DFT results

DFT-r2SCAN run on triclinic Hf3SnO8 [P1] finished: calculated direct band gap = 4.29 eV
DFT-HSE06 run on monoclinic ThB2O5 [C2/c] finished: calculated direct band gap = 7.02 eV
DFT-HSE06 run on LuMoO4 [C2/c] finished: calculated direct band gap = 1.67 eV
DFT-HSE06 run on zircon-type LuVO4 [I4_1/amd] finished: calculated direct band gap = 4.59 eV, ρ_calc = 6.26 g/cc, ΔE vs. competing phases = -195 meV per atom; vs measured: optical gap = 3.76 eV (at an unstated temperature, by optical absorption, on a single crystal), density = 6.266 g/cm³ (zircon-type, single crystal, 296 K, X-ray density, single-crystal X-ray diffraction)
r2SCANh run on Li3B3As2O9 [P21/c] finished: calculated direct band gap = 5.44 eV, calculated band gap including spin-orbit coupling = 5.36 eV, ρ_calc = 3.15 g/cc, ΔE vs. competing phases = 171 meV per atom
DFT-HSE06 run on orthorhombic NaInSn2 [P2_12_12_1] finished: calculated direct band gap = 0.83 eV
r2SCANh run on chalcopyrite MgGeAs2 finished: calculated direct band gap = 1.72 eV, calculated band gap including spin-orbit coupling = 1.66 eV, ρ_calc = 4.19 g/cc, ΔE vs. competing phases = 5 meV per atom
DFT-HSE06 run on BeIn2S4 [I-42m] finished: calculated direct band gap = 2.79 eV
r2SCANh run on pyrochlore Lu2V2O7 finished: calculated direct band gap = 1.56 eV, ρ_calc = 7.77 g/cc, ΔE vs. competing phases = 39 meV per atom
DFT-HSE06 run on In2Te2Se [Cc] finished: calculated direct band gap = 1.73 eV
r2SCAN+rVV10 run on monoclinic AgZnInTe3 [Cm] finished: calculated direct band gap = 0.57 eV
DFT-HSE06 run on kesterite Ag2ZnSnS4 finished: calculated direct band gap = 1.64 eV
DFT-HSE06 run on monoclinic Ga2Al2GeO8 [C2/m] finished: calculated direct band gap = 5.03 eV, calculated band gap including spin-orbit coupling = 4.97 eV, ρ_calc = 4.91 g/cc, ΔE vs. competing phases = 1 meV per atom
DFT-HSE06 run on HP-Bi2O3 finished: calculated direct band gap = 2.58 eV; vs measured: Bi2O3 (β, tetragonal, P-421c): band gap = 2.58 eV
DFT-HSE06 run on orthorhombic HfSnO4 [Cmmm] finished: calculated direct band gap = 4.15 eV, calculated band gap including spin-orbit coupling = 4.16 eV, ρ_calc = 8.11 g/cc, ΔE vs. competing phases = 23 meV per atom
DFT-HSE06 run on glaserite-type K3ScV2O8 finished: calculated direct band gap = 4.80 eV